Simulation summary

crystal	symmetry	system	observed	theory	remark	result
AlRhF6	R-3	under uniaxial strain of +1.5% in the [1-100] direction	-	HSE	-	calculated band gap 4.34 eV
RbInBr3	Imm2	-	-	PET-OMat-S+D3(BJ) (machine-learned potential)	-	atomic volume 40.0 Å^3/atom
FeCdSn2SbAs3	Cm	-	-	MS1	not the ground state	average DOS within approximately ±0.2 eV of the Fermi level 0.148 states/eV per atom; electron spin polarization in an energy window around E_F 1.82 %; maximum local spin moment 3.194 μB
CoC2N2SeS	Cm	-	-	r2SCAN+rVV10	-	conduction-band effective mass 2.40 m_0
Sr2CdB2O6	C2/m	-	-	HSE	-	calculated band gap 4.93 eV
CuGaC4N4	P-43m	under uniaxial strain of -0.75% in the [111] direction	-	HSE06+BSE	-	lowest direct exciton binding energy 1.704 eV; lowest bright exciton energy 3.164 eV; 589 nm refractive index with excitonic contributions included 1.884
LiNbO2	P63/mmc	-	volume 9.66 Å³/atom (diffraction)	PET-OMAD-S (machine-learned potential)	-	atomic volume 9.4 Å^3/atom
Mo3S2SeTe3	Cm	under 4 GPa pressure	-	r2SCAN+rVV10	-	calculated smallest direct gap 1.039 eV
BaZn2Al	R-3m	-	-	GGA-PBEsol	-	elastic stiffness c13 21.13 GPa; elastic stiffness c33 70.77 GPa; elastic stiffness c44 15.47 GPa; Drude plasma energy ħω_p averaged over directions 4.892 eV; intraband plasma energy for polarisation parallel to the basal plane 5.412 eV; ħω_p,c 3.633 eV
indium sulphide	Cm	-	In2S3 (β, I41/amd): band gap 2.0 eV	HSE06+D3(BJ)	-	calculated band gap 1.81 eV
CsSbBr6	R-3	-	-	PET-OMat-S (machine-learned potential)	-	lowest ω_opt(Γ) (< 0 if imaginary) 11.72 cm⁻¹
W3VCN	Imm2	-3% biaxial strain parallel to (010)	-	optB86b-vdW	-	average DOS within approximately ±0.2 eV of the Fermi level 0.394 states/eV per atom